With HSE06+D3(BJ), we obtain for HfSnTe4 (space group P3m1) a mean atomic volume of 29.5 A^3/atom.
Calculations on zinc-blende cadmium sulfide (-0.5% (110) biaxial strain) with PBEsol yield a frequency of the lowest Γ-point optical mode (negative values denote imaginary frequencies) of 236.0 cm^-1, a Tr(κL)/3 at 300 K of 14.87 W m-1 K-1 and a direction-averaged lattice contribution to the thermal conductivity at 300 K with every element isotopically pure of 15.69 W m-1 K-1. Measurements on unstrained CdS (P63mc) find a thermal conductivity of 20 W/(m K) (300 K, approximate).
Calculations on TiSiO4 (titanium orthosilicate) (space group C2221) with LAK yield a mean atomic volume of 20.7 A^3/atom.
With PBEsol, we obtain for double perovskite MgLa2GeO6 a mean atomic volume of 11.6 A^3/atom.
Calculations on ZrPd (space group P4/nmm) with HSE06 yield an incompressibility of 132 GPa.
Calculations on NaCaLuH6 (space group P-6) (at 5 GPa) with PBEsol yield a theoretical min. direct gap of 3.490 eV.
Calculations on TiMnSn2O8 (space group Immm) with PBEsol yield a mean atomic volume of 11.0 A^3/atom.
With r2SCAN, we obtain for YVO4 (yttrium orthovanadate) (space group I41/amd) a Tr(κL)/3 at 300 K of 9.320 W m-1 K-1, a phonon thermal conductivity κph in the plane normal to c at 300 K of 8.197 W m-1 K-1, a c-axis lattice thermal conductivity at 300 K of 11.57 W m-1 K-1 and a direction-averaged lattice contribution to the thermal conductivity at 300 K with every element isotopically pure of 9.331 W m-1 K-1. In the lab, YVO4 (I41/amd) shows a thermal conductivity of 8.9 W/(m K) (in the basal plane, 295 K, quasi-one-dimensional flash method) and a thermal conductivity of 9.5 W/(m K) (single crystal, along c, undoped, approximate literature average).
With r2SCAN, we obtain for Be2SnGeSb2As2 (space group C2) a mean Sb-site bond distance (CN = 4) of 2.567 Å.
With r2SCAN, we obtain for TiNbCoSi2 (space group I-4m2) (at 7.5 GPa) a frequency of the lowest Γ-point optical mode (negative values denote imaginary frequencies) of 101.3 cm^-1.
With PBEsol, we obtain for Ta2CuAl (space group I4/mmm) a mean atomic volume of 15.4 A^3/atom.
Calculations on Cd5ZnS3Se3 (space group R3) with MACE-MPA-0 (machine-learned potential) yield a frequency of the lowest Γ-point optical mode (negative values denote imaginary frequencies) of 39.15 cm^-1.
With HSE06, we obtain for Pt3Pd3GeSi2 (space group P-62m) an electronic DOS in a window of about ±0.2 eV centered on the Fermi energy of 0.148 states/eV per atom.
With revTPSS, we obtain for Ca2CN2F2 (space group P-3m1) a mean atomic volume of 14.4 A^3/atom.
Calculations on Rb2Li2CaZnSe4 (space group C222) with r2SCAN+D3(BJ)-ATM yield a frequency of the lowest Γ-point optical mode (negative values denote imaginary frequencies) of 49.82 cm^-1, a direction-averaged optical dielectric constant of 4.072 and a directionally averaged long-wavelength refractive index of 2.018.
With SG4, we obtain for KZrF5 (space group Immm) an incompressibility of 27 GPa.
With HSE06, we obtain for K4H2ClBr (space group P2/m) (-3% biaxial strain in the (001) plane) a frequency of the lowest Γ-point optical mode (negative values denote imaginary frequencies) of 57.42 cm^-1.
With PBEsol, we obtain for Cd4SnTe5 (space group R-3m) an electronic DOS in a window of about ±0.2 eV centered on the Fermi energy of 0.222 states/eV per atom, an isotropic shear modulus μ (Hill approximation) of 25.14 GPa, a Young's modulus (Voigt–Reuss–Hill average) of 65.32 GPa, an elastic tensor component C11 of 86.83 GPa, an elastic tensor component C12 of 36.32 GPa and an elastic tensor component C13 of 39.66 GPa.
Calculations on Ga2AlNAs2 (space group Cm) with PBEsol yield an electronic DOS in a window of about ±0.2 eV centered on the Fermi energy of 0.035 states/eV per atom, an isotropic shear modulus μ (Hill approximation) of 50.41 GPa, a Young's modulus (Voigt–Reuss–Hill average) of 127.5 GPa, a Poisson's ratio (Voigt–Reuss–Hill average) of 0.265, a vL (polycrystal) of 5.599 km s⁻¹ and a polycrystalline shear wave velocity of 3.167 km s⁻¹.
Calculations on SrAg2SiSSe3 (space group P1) with MACE-MPA-0 (machine-learned potential) yield a mean atomic volume of 24.4 A^3/atom.
With SOGGA, we obtain for Na2CdSTe (space group P3m1) (shear strain of +2.25% between the [1-100] and [0001] directions) a frequency of the lowest Γ-point optical mode (negative values denote imaginary frequencies) of 79.03 cm^-1.
With HSE06, we obtain for TiPtZn (space group Cmcm) a mean atomic volume of 15.4 A^3/atom.
With PBEsol+DMFT, we obtain for Mg3Ru (space group P63/mmc) a max. long-lived d moment (PM state) of 0.140 μ_B, a max. instantaneous d moment of 1.273 μ_B and a quasiparticle mass enhancement of 1.186.
With r2SCAN, we obtain for Ca3InO (space group Pm-3m) a frequency of the lowest Γ-point optical mode (negative values denote imaginary frequencies) of 111.1 cm^-1.
Calculations on antiperovskite Sr3NSb (space group Pm-3m) (-1% biaxial strain in the (001) plane) with PBEsol yield a mean atomic volume of 26.6 A^3/atom.
With r2SCAN, we obtain for SrSiN2 (space group I-42d) a theoretical E_gap of 3.84 eV. As measured, SrSiN2 (P21/c) has an optical gap of 4.2 eV (roughly, at an unstated temperature).
Calculations on BaTeI (space group Immm) with rVV10 yield a mean atomic volume of 43.9 A^3/atom.
With HSE06, we obtain for SrYAgSe3 (space group Cmcm) a ΔEf of -1.71 eV per atom.
Calculations on half-Heusler TiPtGe (space group F-43m) (+0.8% (001) biaxial strain) with mBEEF yield a mean atomic volume of 17.3 A^3/atom.
With PBEsol, we obtain for PbHfO3 (lead hafnate) (space group R3m) (-2.25% (0001) biaxial strain) an energy relative to the unstrained structure of 13.30 meV/atom and an avg. in-plane stress (+ = tension) of -6.689 GPa.
Calculations on NaTl3Br4 (space group Cmmm) (under uniaxial strain of +3% in the [010] direction, other dimensions fixed) with HSE06 yield a theoretical E_gap of 2.86 eV.
Calculations on alpha-strontium metasilicate (space group C2/c) with PBEsol yield a frequency of the lowest Γ-point optical mode (negative values denote imaginary frequencies) of 85.62 cm^-1.